1. tetragonal Sn<sub>2</sub>YN<sub>3</sub> [I4/mmm, tetragonal]: PET-MAD-S 1.6 (machine-learned potential) formation energy -0.31 eV/atom
2. CsLiAg2Br4 [I222]: HSE06 formation energy -1.20 eV/atom
3. tetragonal GaCaBa [P4/nmm, tetragonal]: PET-OMAD-S (machine-learned potential) formation energy -0.29 eV/atom
4. rhombohedral Fe<sub>5</sub>Mn<sub>3</sub> [R32, rhombohedral]: PET-OMat-S (machine-learned potential) formation energy 0.09 eV/atom
5. SnPb2SSe2 [P-3m1]: MS2 (remark: doubtful: it includes the strain energy of another functional's geometry) formation energy -0.47 eV/atom
6. monoclinic Si<sub>6</sub>C<sub>4</sub>SnGe [Cm, monoclinic]: PBEsol formation energy 0.47 eV/atom
7. Ca2AlSbO6 [C2/m]: HSE06 formation energy -2.59 eV/atom
8. cubic lithium orthophosphate (Li<sub>3</sub>PO<sub>4</sub>) [P-43m, cubic]: PBEsol formation energy -2.31 eV/atom [measured: Li3PO4 (Pmn21): formation enthalpy = -2096 kJ/mol (powder, 298.15 K, evaluated thermochemical data)]
9. tetragonal HfY<sub>3</sub>Mg<sub>2</sub> [P4/mmm, tetragonal]: optB86b-vdW (remark: doubtful: it includes the strain energy of another functional's geometry) formation energy 0.00 eV/atom
10. tetragonal magnesium thioaluminate (MgAl<sub>2</sub>S<sub>4</sub>) [P-42m, tetragonal]: HSE06 formation energy -1.32 eV/atom
11. hexagonal Al<sub>7</sub>Zr<sub>4</sub>B [P-6m2, hexagonal]: HSE06 formation energy -0.41 eV/atom
12. monoclinic Cd<sub>2</sub>ZnPbSe<sub>2</sub>Te<sub>2</sub> [Cm, monoclinic]: OFR2 formation energy -0.49 eV/atom
13. B19 PtNb: RPA@r2SCAN formation energy -0.69 eV/atom
14. orthorhombic CuYBaSe<sub>3</sub> [Cmcm, orthorhombic]: HSE06 formation energy -1.84 eV/atom
15. monoclinic InCdCuS<sub>3</sub> [Cm, monoclinic]: PBEsol formation energy -0.55 eV/atom
16. hexagonal MoZr<sub>5</sub>N<sub>6</sub> [P-6m2, hexagonal]: PBEsol formation energy -1.58 eV/atom
17. CsCl-type ruthenium monosilicide: PBEsol formation energy -0.72 eV/atom [measured: RuSi (phase not stated): formation enthalpy = -67 kJ/mol, or -0.347 eV/atom (298 K)]
18. tetragonal Zn<sub>3</sub>BeS<sub>4</sub> [P-4m2, tetragonal]: r2SCAN formation energy -1.03 eV/atom
19. tetragonal In<sub>4</sub>GeP<sub>2</sub>S [I-42m, tetragonal]: mBEEF formation energy -0.29 eV/atom
20. tetragonal GaAlNa<sub>2</sub>S<sub>4</sub> [I-4, tetragonal]: LDA formation energy -1.17 eV/atom
21. tetragonal RhLaGe [P4/nmm, tetragonal]: PBEsol formation energy -0.89 eV/atom
22. orthorhombic Ga<sub>5</sub>N<sub>2</sub>Sb<sub>3</sub> [Imm2, orthorhombic]: PBEsol formation energy -0.08 eV/atom
23. tetragonal Ga<sub>2</sub>CuAuSe<sub>4</sub> [I-42m, tetragonal]: HSE06 formation energy -0.51 eV/atom
24. NbIn2 [P4/mmm]: PBEsol formation energy -0.02 eV/atom
25. ZnIn2O2Se2 [C2]: r2SCAN formation energy -1.05 eV/atom
26. HfZrSn2Te8 [I-4m2]: MACE-MPA-0 (machine-learned potential) formation energy -0.34 eV/atom
27. tetragonal YLa<sub>2</sub>Mg [I-4m2, tetragonal]: mBEEF formation energy 0.02 eV/atom
28. Li5Br4F [R-3m]: PBEsol formation energy -1.83 eV/atom
29. In2As [P63/mmc]: MACE-MPA-0 (machine-learned potential) formation energy 0.04 eV/atom
30. monoclinic CdMgSe<sub>2</sub> [Cm, monoclinic]: PET-OMat-S (machine-learned potential) formation energy -0.94 eV/atom
31. tetragonal ZnAu<sub>2</sub>SiTe<sub>4</sub> [I-4, tetragonal]: r2SCAN+D3(BJ) (remark: doubtful: it includes the strain energy of another functional's geometry) formation energy -0.14 eV/atom
32. rhombohedral BiIn<sub>2</sub>NaI<sub>6</sub> [R3, rhombohedral]: TPSS (remark: doubtful: it includes the strain energy of another functional's geometry) formation energy -0.69 eV/atom